Simulation summary

rev-vdW-DF2 run on Pb1 Se2 Sn1 Te1, nanosheet finished: computed band gap = 0.00 eV
HSE06+D3(BJ) run on B3 P1 Sb2 [No. 156], biaxial ε_∥ = -1%, (0001) plane finished: computed smallest direct gap = 1.813 eV
WC run on LaYO₃ (lanthanum yttriate) [No. 156], under 7.5 GPa finished: computed smallest direct gap = 4.324 eV
SevenNet-0 (machine-learned potential) run on Au1 In1 Se1 [No. 67] finished: lowest optical phonon at the zone centre (negative if imaginary) = -35.02 cm⁻¹
GGA-PBE run on α-manganous sulfide [No. 225] (remark: not the ground state; doubtful) finished: Drude plasma energy (mean over directions) = 5.172 eV
PET-MAD-S 1.6 (machine-learned potential) run on O9 Te1 W2 [No. 65] finished: bulk modulus = 167 GPa
GGA-PBE run on In8 Mn4 Pr1 [No. 139] finished: lattice constant a = 9.792 Å, lattice constant c = 5.737 Å
PET-OMAD-S (machine-learned potential) run on Li1 Pt2 Ti1 [No. 225] finished: volume = 14.0 Å³/atom
HSE03 run on Al1 In1 N2 [No. 115] finished: computed band gap = 2.06 eV; vs experiment: Al0.5In0.5N (alloy, wurtzite, P63mc): optical gap 2.56 eV (film, sputtered on sapphire, degenerate n-type 10^20-10^21 cm-3, Burstein-Moss shifted)
MACE-MPA-0 (machine-learned potential) run on MgCuO2 [P3m1] finished: volume = 12.0 Å³/atom
MACE-MPA-0 (machine-learned potential) run on MoN (molybdenum mononitride) [No. 194], [0001] axis strained uniaxially by +1.6% finished: energy relative to the unstrained cell = 5.686 meV/atom, uniaxial stress, positive in tension = 11.37 GPa
EAM (force field) run on CoCu3Al5 [P2/m], at 2 GPa finished: volume = 16.4 Å³/atom
DFT-LDA run on 1T-tantalum disulphide finished: density of states within about 0.2 eV of the Fermi level = 0.472 states/eV per atom, mean Fermi velocity = 5.547 10⁵ m/s
SevenNet-0 (machine-learned potential) run on BaPdAgIn2 [I4mm] finished: shear modulus (Hill average) = 11.56 GPa, Young's modulus (Hill average) = 32.20 GPa, elastic constant C11 = 65.90 GPa, elastic constant C12 = 35.34 GPa, elastic constant C13 = 46.93 GPa, elastic constant C33 = 62.41 GPa
PBE+D3(BJ) run on S2 Se2 Ti1 Zr1 [No. 156] finished: formation energy = -1.37 eV/atom
GGA-PBEsol run on rhombohedral BiFeO3 [R3c] (remark: not the ground state) finished: net magnetic moment = 0.78 μB/atom; vs experiment: BiFeO3 (perovskite): saturation moment per atom 0.01 μB (in a saturating field, 5 K, weak ferromagnetism of canted antiferromagnet, epitaxial film, SQUID magnetometry)
GGA-PBEsol run on As5 P3 Zr4 [No. 6], +2.25% shear deformation between [010] and [100] finished: density of states within about 0.4 eV of the Fermi level = 0.184 states/eV per atom
SevenNet-l3i5+D3(BJ) (machine-learned potential) run on S1 Se3 Sn1 Zr1 [No. 156], biaxial ε_∥ = +2.4%, (0001) plane finished: energy relative to the unstrained cell = 9.843 meV/atom, mean in-plane stress, positive in tension = 2.582 GPa
r²SCAN run on 1T-CrTe2 [P-3m1] finished: net magnetic moment = 0.86 μB/atom; vs experiment: saturation moment per atom 0.5667 μB
GGA-PBEsol run on HfSeTe, sheet, +1.5% biaxial strain in its plane finished: lowest optical phonon at the zone centre (negative if imaginary) = 88.24 cm⁻¹
PBE0@PBE run on Br1 K1 O3 [No. 160] finished: computed band gap = 6.29 eV
DFT-LDA run on F5 Ge2 O1 [No. 12] finished: volume = 11.0 Å³/atom
SevenNet-0 (machine-learned potential) run on N6 Nb5 Ta1 [No. 44], [001] axis strained uniaxially by -2% finished: volume = 11.0 Å³/atom
GGA-PBE run on V₂S₅ (vanadium(V) sulfide) [No. 59] finished: computed band gap = 0.60 eV
vdW-DF run on Mg2AsI [R3m] finished: mean electron effective mass = 0.17 m_e
r²SCAN run on LaLuSc2O6 [Pm] finished: volume = 13.0 Å³/atom
HSE06@PBE run on HfZrO₄ (hafnium zirconate) [No. 7], [010] axis strained uniaxially by +1% finished: computed band gap = 5.88 eV
PET-OMat-S (machine-learned potential) run on Ge5 Sn1 V4 [No. 44] finished: volume = 17.8 Å³/atom
DFT-LDA run on CuPt-ordered In₂PAs finished: bulk modulus = 64 GPa
GGA-PBEsol run on LiTaO₃ (lithium metatantalate) [No. 167], biaxial ε_∥ = +4.5%, (0001) plane finished: volume = 11.3 Å³/atom; vs experiment: unstrained LiTaO3 (R3c): volume 10.57 Å³/atom (293 K, diffraction)
GGA-PBEsol run on KYCuO3 [Imm2] finished: lattice constant a = 3.371 Å, lattice constant b = 3.903 Å, lattice constant c = 11.97 Å, density = 5.052 g/cm³, mean distance to the nearest neighbour = 2.048 Å
TPSS run on TaSSe [P63mc], on the lattice of ReSSe finished: computed band gap = 0.00 eV; vs experiment: unstrained TaSSe (1T, P-3m1): band gap 0 eV (a metal, no gap)